First-principles data

1. cubic Hf$_{3}$SnO$_{8}$ (No. 215): revPBE average electron effective mass 0.75 m₀
2. Mg4CePtAg2 (R-3m), -1.5% uniaxial strain along [11-20], other dimensions held: GGA-PBEsol net magnetization 0.13 μB per atom
3. rhombohedral Nb$_{2}$CSi (No. 166): SevenNet-0 (machine-learned potential) B$_{0}$ 197 GPa
4. beta-FeB (Pnma): DFT-LDA N(E) within ~0.2 eV of E$_{F}$ 0.766 states/eV per atom, electron spin polarization in an energy window around E$_{F}$ -75.06 %, largest on-site spin moment 1.204 Bohr magnetons; vs lab value: ordered moment = 1.1 μB (for Fe, 4 K, magnetisation)
5. HfCoSi (F-43m): DFT-LDA net magnetization 0.16 μB per atom
6. orthorhombic ScInN$_{2}$ (No. 59): GGA-PBE lowest zone-center optical phonon frequency (negative if imaginary) 106.7 cm⁻¹, average high-frequency dielectric constant 9.441, zero-frequency electronic refractive index (directional average) 3.073
7. orthorhombic MgZn$_{2}$O$_{3}$ (No. 36): rigid-ion Morse (force field) volume per atom 11.8 A^3/atom
8. ReRu3 (P63/mmc), +1.5% biaxial strain in the (10-10) plane: GGA-PBEsol volume per atom 13.9 A^3/atom
9. trigonal Al$_{5}$InSb$_{6}$ (No. 157), under biaxial strain of +2% in the (0001) plane: DFT-LDA a-axis length 7.697 Å, lattice constant c 7.109 Å, density 4.463 g/cm3, average nearest-neighbour interatomic distance 2.682 Å, distance from antimony to the closest atom in its first coordination shell 2.667 Å, distance from antimony to the furthest atom in its first coordination sphere 2.816 Å
10. trigonal Sn$_{3}$S$_{5}$Se (No. 156), under biaxial strain of +0.75% in the (0001) plane: GLLB-SC theoretical band-gap energy 1.66 eV
11. RbNaPb2Br6 (P4/mmm), on the lattice of RbNaPb2Cl6: DFT-LDA average nearest-neighbour interatomic distance 2.968 Å, average nearest-neighbor distance at the 2-coordinate Br site 2.749 Å
12. orthorhombic Li$_{2}$Rh$_{2}$NiSi$_{2}$ (No. 55): GGA-PBE largest on-site spin moment 0.000 Bohr magnetons
13. monoclinic TaVSe$_{5}$ (No. 10): HSEsol theoretical band-gap energy 0.00 eV
14. VSe$_{2}$ (vanadium(IV) selenide), 2D form, under an in-plane biaxial strain of +2%: GGA-PBE theoretical band-gap energy 0.28 eV
15. rhombohedral SnGe$_{2}$Si$_{2}$ (No. 160), pressurized to 1 GPa: GGA-PBE volume per atom 24.3 A^3/atom
16. wurtzite GaSb (P63mc), +1.2% uniaxial strain along [11-20]: GGA-PBEsol strain energy per atom 0.877 meV atom⁻¹, uniaxial stress (tension positive) 0.920 GPa